triclinic Mg2B2O5: theory against experiment

### Static dielectric constant
| source | value | notes |
|---|---|---|
| r²SCAN | 6.69 | calculated |
| r²SCAN+rVV10 | 6.6 | calculated |
| experiment | 6.6 | polycrystal, 97% dense, dielectric resonator |

### Density
| source | value | notes |
|---|---|---|
| r²SCAN+rVV10 | 2.95 g/cm³ | calculated |
| PBE | 2.82 g/cm³ | calculated |
| PBEsol | 2.91 g/cm³ | calculated |
| r²SCAN | 2.92 g/cm³ | calculated |
| HSE06 | 2.91 g/cm³ | calculated |
| PBE0 | 2.91 g/cm³ | calculated |
| experiment | 2.92 g/cm³ | triclinic |

### Volume
| source | value | notes |
|---|---|---|
| PBE | 9.791 Å³/atom | calculated |
| r²SCAN | 9.48 Å³/atom | calculated |
| PBEsol | 9.53 Å³/atom | calculated |
| SevenNet-l3i5+D3(BJ) (machine-learned potential) | 9.592 Å³/atom | calculated |
| r²SCAN+rVV10 | 9.4 Å³/atom | calculated |
| HSE06 | 9.52 Å³/atom | calculated |
| PBE0 | 9.52 Å³/atom | calculated |
| experiment | 9.57 Å³/atom | diffraction |
| experiment | 9.52 Å³/atom | 296 K, diffraction |